We ran SCAN+rVV10 on Cl substituting for N (site 1 of 2) in orthorhombic BeSiN2 [Pna21] (12.5% Cl) (remark: doubtful) and found that its calculated widest gap near the Fermi level is 2.065 eV.

When a neutral Se self-interstitial (Se_i) in tetragonal InHg2AgSe4 [I-42m] (simulation box of 32 atoms) is calculated with HSE06, the calculated widest gap near the Fermi level is 0.638 eV and the calculated gap between filled and empty levels is 0.638 eV.

When a B atom occupying a Si lattice site (B_Si) in orthorhombic MgSiN2 [Pna21] (1-in-8 replacement) is calculated with TASK, the calculated widest gap near the Fermi level is 5.532 eV and the calculated gap between filled and empty levels is 0.000 eV. As measured, undoped MgSiN2 (Pna21) has a band gap of 5.6 eV (X-ray emission and absorption).

When a Sb atom occupying a Nb lattice site (Sb_Nb) (3-fold site) in hexagonal perovskite Nb4Ba5O15 (1-in-4 replacement) is calculated with SCAN, the calculated widest gap near the Fermi level is 2.657 eV and the calculated gap between filled and empty levels is 2.657 eV. Experiment gives undoped Nb4Ba5O15 (P-3m1) a band gap of 3.78 eV (powder, diffuse reflectance).